- PtSi in I4/mcm, no. 140: HSE (remark: doubtful: it includes the strain energy of another functional's geometry) heat of formation -0.72 eV/atom [expt.: PtSi (Pnma): formation enthalpy = -120 kJ/mol (298.15 K)]